At the HSE06+D3(BJ) level, a substitutional C impurity at the N site in Cl$_4$NV (P-1) (sublattice concentration 1/6) shows a calculated max. energy gap near E$_F$ of 1.767 eV, a calculated gap between the highest occupied and lowest unoccupied levels of 1.767 eV and a net μ$_{spin}$ per cell of 1 μ_B.

At the DD-RSH-CAM level, a neutral Se vacancy (next to 4 Zn) in MgZn2Se3 (I-4m2) (30-atom cell) shows a calculated max. energy gap near E$_F$ of 3.028 eV and a calculated gap between the highest occupied and lowest unoccupied levels of 3.028 eV.

According to HLE16, Bi$_2$Cs$_2$MgSr (P-4m2) has a calculated max. energy gap near E$_F$ of 1.211 eV and a calculated gap between the highest occupied and lowest unoccupied levels of 1.211 eV.

At the HSE06 level, a neutral La vacancy in LaBiO3 (P21/c) (40-atom cell) (remark: doubtful) shows a calculated max. energy gap near E$_F$ of 1.048 eV.

At the PBEsol level, a neutral As vacancy (site 2 of 3) in In6P2As3Sb (C2) (36-atom cell) shows a calculated max. energy gap near E$_F$ of 0.215 eV and a calculated gap between the highest occupied and lowest unoccupied levels of 0.000 eV.

According to r2SCAN, a substitutional Al impurity at the Zn site in Sb$_2$Zn (P4$_3$2$_1$2) (sublattice concentration 1/8) (remark: doubtful) has a calculated max. energy gap near E$_F$ of 0.652 eV.

According to HSE06, a neutral Ti vacancy in TiGe3O8 (P2/m) (48-atom cell) has a calculated max. energy gap near E$_F$ of 2.199 eV, a calculated gap between the highest occupied and lowest unoccupied levels of 0.324 eV, a net μ$_{spin}$ per cell of 4 μ_B and a maximum site-projected spin moment of 0.796 μ_B.

At the DD-PBE0 level, BiMgRb (P4/nmm) shows a calculated max. energy gap near E$_F$ of 0.885 eV and a calculated gap between the highest occupied and lowest unoccupied levels of 0.885 eV.

At the HISS level, a substitutional Br impurity at the O site in rutile (O$_2$Ti) (dopant: Br, 6.25%) shows a calculated max. energy gap near E$_F$ of 2.562 eV, a calculated gap between the highest occupied and lowest unoccupied levels of 1.223 eV, a net μ$_{spin}$ per cell of 1 μ_B and a maximum site-projected spin moment of 0.670 μ_B. Experiment gives undoped O2Ti (rutile, P42/mnm) a band gap of 3.0 eV.

At the DD-r2SCANH level, La2Cl5At (Pm) shows a calculated max. energy gap near E$_F$ of 5.154 eV and a calculated gap between the highest occupied and lowest unoccupied levels of 5.154 eV.

At the r2SCAN level, a substitutional H impurity at the O site (next to 5 Mg and 1 Zn) in MgO$_2$Zn (C2/m) (sublattice concentration 1/18) shows a calculated max. energy gap near E$_F$ of 2.927 eV and a calculated gap between the highest occupied and lowest unoccupied levels of 0.000 eV. When MgO2Zn (alloy, P63mc) is measured, the band gap is 4.5 eV (film).

According to HSE06, a substitutional B impurity at the Si site in CdP$_2$Si (I-42d) (dopant: B, 6.25%) has a calculated max. energy gap near E$_F$ of 1.881 eV and a calculated gap between the highest occupied and lowest unoccupied levels of 0.000 eV. As measured, undoped CdP2Si (chalcopyrite, I-42d) has a band gap of 2.2 eV (298 K).

According to r2SCAN+rVV10, a substitutional Cr impurity at the Pt site in Bi$_2$O$_7$Pt$_2$ pyrochlore (sublattice concentration 1/8) (remark: doubtful: the moment doesn't fit the electron count, so bands are partly filled on this k-mesh) has a calculated max. energy gap near E$_F$ of 0.910 eV and a calculated gap between the highest occupied and lowest unoccupied levels of 0.000 eV.

At the LDA level, a substitutional As impurity at the Sn site in Ca$_2$O$_4$Sn (Pbam) (sublattice concentration 1/4) shows a calculated max. energy gap near E$_F$ of 1.858 eV and a calculated gap between the highest occupied and lowest unoccupied levels of 0.000 eV. Experimentally, undoped Ca2O4Sn (Pbam) has a band gap of 5.05 eV.

According to r2SCAN0, Ba substituting for Cs (next to 6 H) in Cs3H2Br (P-3m1) (1 in 12) (remark: doubtful: the k-mesh, or the interpolation on it, may be too coarse) has a calculated max. energy gap near E$_F$ of 3.805 eV.

At the r2SCAN level, neutral Zn on the Cd site (site 1 of 3) in Cd$_3$STe$_5$Zn$_3$ (P1) (24-atom supercell) shows a calculated max. energy gap near E$_F$ of 1.062 eV and a calculated gap between the highest occupied and lowest unoccupied levels of 1.062 eV.